Calculated properties

According to DFT-PBEsol, Ti_Nb in tantalum niobium carbide Ta2NbC3 [P-3m1] (substituted fraction x = 1/4) has an electronic DOS in a window of about ±0.4 eV centered on the Fermi energy of 0.324 states/eV per atom.
At the revPBE+D3(BJ) level, Cu_Zn in MgZnGeO4 [Imma] (substituted fraction x = 1/4) shows a M_tot per cell of 1 μB and a highest spin magnetic moment among all atomic sites of 0.750 μB.
According to PBE+D3(BJ), a sheet of Ga2TeSe [P-3m1] (1 layer) (remark: doubtful) has a conduction band minimum below the vacuum level of 4.2 eV.
At the PBE+D3(BJ) level, a 2D form of In4TeSe2S [Pm] (2-layer-thick film) shows a mean nearest-neighbor separation of 2.643 Å, a z_max − z_min of the atomic positions of 14.12 Å and an average interlayer distance d of 8.476 Å.
At the DFT-PBEsol level, V_C^{0} (next to 3 Hf and 3 Mo) in hafnium molybdenum carbide Hf3MoC4 [R-3m] (32-atom supercell) shows an electronic DOS in a window of about ±0.4 eV centered on the Fermi energy of 0.246 states/eV per atom.
According to HSE06@PBE, the (111) surface of CaF2 [Fm-3m] (9.6 Å film) has a computed E_g of 8.6 eV. In experiments on bulk CaF2 (fluorite, Fm-3m), the band gap is 12.2 eV (low temperature).
At the DFT-PBEsol level, a (100) slab of PtPdGeSi [Pmn2_1] (3.6 Å thick layer) shows an electronic DOS in a window of about ±0.2 eV centered on the Fermi energy of 0.567 states/eV per atom.
At the HSE06@PBE level, a (010) slab of indium gallium nitride InGa2N3 [Imm2] (20.0 Å thick layer) shows a conduction band minimum below the vacuum level of 5.0 eV.
At the MACE-MPA-0 (machine-learned potential) level, Ge_Sn^{0} in SnGe6Si [P3m1] (32-atom supercell, elemental reference states) shows a formation energy E_f of -0.2 eV.
According to r²SCAN+D3(BJ)-ATM, H16AsP3F4 [Cm] has a m_e* of 0.63 m₀.
At the PET-OMat-S+D3(BJ) (machine-learned potential) level, InGa4As4Sb [R3m] shows a Voigt–Reuss–Hill shear modulus of 31.41 GPa, an E_VRH of 79.99 GPa, an elastic stiffness c11 of 104.5 GPa, an elastic stiffness c12 of 38.06 GPa, an elastic stiffness c13 of 30.83 GPa and an elastic stiffness c33 of 121.0 GPa.
At the DFT-r2SCAN level, a neutral O vacancy (next to 1 Al and 2 Sc) in ScAl3O6 [Cm] (30-atom cell, from the pure elements) shows a formation energy E_f of 6.9 eV.
At the DFT-PBE level, Pd5Pt3Ge4Si4 [Pm] shows an electronic DOS in a window of about ±0.4 eV centered on the Fermi energy of 0.275 states/eV per atom.
At the PBE+D3(BJ) level, GaAl2PAs2 [Imm2] shows a mean atomic volume of 22 Å^3/atom.
At the DFT-PBEsol level, Cl_C (next to 6 Ta) in tantalum titanium carbide Ta3TiC4 [Pm-3m] (substituted fraction x = 1/16) shows an electronic DOS in a window of about ±0.4 eV centered on the Fermi energy of 0.302 states/eV per atom.
At the MS2 level, H_i^{0} in intermetallic TiTaCo6 [P4/mmm] (32-atom supercell) shows an electronic DOS in a window of about ±0.4 eV centered on the Fermi energy of 0.568 states/eV per atom.
According to DFT-PBEsol, a (100) slab of gallium aluminum nitride GaAlN2 [Pmn2_1] (6.3 Å thick layer) has a mean nearest-neighbor separation of 1.840 Å, a z_max − z_min of the slab's atomic positions of 4.805 Å and a shortest interatomic distance of 1.790 Å.
According to DFT-PBEsol, Ga_Sn in a sheet of SnAsSe3 (substituted fraction x = 1/6) has an electron work function of 4.8 eV.
According to EAM (force field), intermetallic NiAgCu2 [I-4m2] has a Voigt–Reuss–Hill shear modulus of 20.10 GPa, an E_VRH of 56.89 GPa, an elastic stiffness c11 of 119.8 GPa, an elastic stiffness c12 of 110.1 GPa, an elastic stiffness c13 of 105.7 GPa and an elastic stiffness c33 of 123.2 GPa.
According to DFT-PBEsol, a sheet of α-GeSe [Pnma] (2 layers) has a valence band maximum below the vacuum level of 4.6 eV. In the lab, GeSe (orthorhombic (GeS-type, Pnma)) shows an ionisation energy of 5.47 eV (photoemission).
At the DFT (LDA) level, TiNiGe [Pnma] shows a lattice constant a of 6.118 Å, a cell parameter along the b axis of 3.670 Å, a unit cell dimension c of 7.004 Å, a calculated density of 7.569 g/cm3, a mean nearest-neighbor separation of 2.400 Å and a shortest interatomic distance of 2.319 Å. Experimentally, it has a = 6.244, b = 3.747, c = 7.147 Å (powder, experimental cell quoted from ICSD 53862, on the paper's own axes) and a density of 7.11 g/cm³ (NiTiSi type, 293 K, X-ray density, X-ray diffraction).
According to DFT-PBEsol, a (010) slab of TiO2-II (5.5 Å thick layer) has a valence band maximum below the vacuum level of 7.4 eV. In experiments on TiO2 (phase not stated), the ionisation energy is 7.3 eV.
According to r²SCAN+rVV10, a (100) slab of HInO2 [Pmn2_1] (6.7 Å thick layer) has a surface energy per unit area of 1.5 J/m2.
According to TPSS, Hf3ZrO8 [P1] has a m_e* of 1.92 m₀.
At the DFT-PBEsol level, intermetallic TaRu3 [Pm-3m] shows a mean atomic volume of 14 Å^3/atom.
At the DFT-r2SCAN level, the lanthanum palladium germanide LaPd2Ge2 [I4/mmm] shows a lattice constant a of 4.384 Å and a unit cell dimension c of 10.13 Å. In experiments on it, a = 4.338, c = 10.063 Å (CeAl2Ga2 type).
At the CHGNet 0.3.0 (machine-learned potential) level, CsK2ScV2O8 [P-3m1] shows a mean atomic volume of 17 Å^3/atom.
According to DFT-PBE, a (11-20) slab of hexagonal InN (3.6 Å thick layer) has a mean nearest-neighbor separation of 2.068 Å, a z_max − z_min of the slab's atomic positions of 1.827 Å and a shortest interatomic distance of 2.068 Å.
At the PBE+rVV10L level, Ni_Ag (site 2 of 3) in intermetallic Ag3Cu3Sn2 [Pm] (16.7% Ni substitution) shows an electronic DOS in a window of about ±0.4 eV centered on the Fermi energy of 0.286 states/eV per atom.
At the RPBE level, intermetallic In2Bi [P6_3/mmc] shows an electronic DOS in a window of about ±0.4 eV centered on the Fermi energy of 0.449 states/eV per atom.
According to DFT-r2SCAN, the hafnium zirconium nitride HfZrN2 [P4/mmm] has a lattice constant a of 3.217 Å and a unit cell dimension c of 4.550 Å.
At the DFT-PBE level, Mg_Sn^{0} in Mg2SnSiN4 [I-4] (32-atom supercell, elemental reference states) (remark: doubtful: it includes the strain energy of another functional's geometry) shows a formation energy E_f of 1.6 eV.